crystal & symmetry & system & theory & remark & result & measured \\
\hline
AgIn2AsSe2(100) surface & No. 119 & 4.3-Å-thick slab & GAM & - & electron affinity 4.31 eV & - \\
MgYCu2 & No. 225 & scandium substitutional on yttrium (Sc_Y), 1 out of 8 & r²SCAN+SOC & - & density of states within about 0.4 eV of the Fermi level 0.621 states/eV per atom & - \\
lead metastannate(100) surface & No. 12 & 12.5-Å-thick slab & PBEsol & - & calculated band gap 2.18 eV & bulk PbSnO3 (Fd-3m): band gap = 2.8 eV (powder, UV-vis diffuse reflectance) \\
SrCu2Se2(11-20) surface & No. 164 & 8.2-Å-thick slab & r2SCAN & - & calculated band gap 1.26 eV & - \\
Ta2CN(110) surface & No. 36 & 8.2-Å-thick slab & PET-OMAD-S (machine-learned potential) & - & surface energy 2.88 J/m2 & - \\
Co4NiCu & No. 156 & - & r2SCAN & - & density of states within about 0.2 eV of the Fermi level 0.745 states/eV per atom; spin polarisation near the Fermi level -63.71 %; shear modulus (Hill average) 90.59 GPa; Young's modulus (Hill average) 237.4 GPa; elastic constant C11 359.5 GPa; elastic constant C12 175.4 GPa & - \\
Sr2P2O7 & C2/m & Sn substituting for P, 25% Sn & PBEsol & - & net spin moment of the cell 1 μB; largest spin moment on one atom 0.158 μB & - \\
MgScHfFe(110) surface & No. 99 & 4.3-Å-thick slab & WC & doubtful: it includes the strain energy of another functional's geometry & surface energy 1.49 J/m2 & - \\
Mg3Ag7Ga2 & I4/mmm & neutral Ga vacancy, 24-atom cell & r2SCAN & - & mean outward shift of the defect site's first shell of neighbours -0.018 Å; largest shift of a host atom 0.076 Å & - \\
ScPd6Pb2 & No. 189 & - & HISS & - & calculated band gap 0.00 eV & - \\
Ti2Ge(101) surface & No. 140 & 7.8-Å-thick slab & r2SCAN & - & calculated band gap 0.00 eV & - \\
Al2TeSe4 & No. 87 & chlorine substitutional on selenium (Cl_Se), 1 out of 16 & PBEsol & - & net spin moment of the cell 0.999 μB; largest spin moment on one atom 0.324 μB & - \\